Simulation summary

Q: What does HSE06 give for the scandium yttrium nitride ScYN2 (space group No. 156)?
A: The calculated minimum direct band gap is 2.955 eV.

In the lab, SiO2 (P42/mnm) shows an optical gap of 8.75 eV (single crystal, 290 K, optical absorption threshold).
Q: What does HSE06@PBE give for α-quartz silicon dioxide?
A: The calculated minimum direct band gap is 8.092 eV.

Q: What does LDA give for the barium strontium hafnium oxide BaSrHf2O6 (space group No. 123) (+1% uniaxial strain along [001])?
A: The calculated minimum direct band gap is 3.779 eV.

As measured, LiTaO3 (R3c) has a smallest direct gap of 4.9 eV (298 K).
Q: What does TPSS give for LiTaO3 (lithium metatantalate) (space group No. 62)?
A: The calculated minimum direct band gap is 2.759 eV.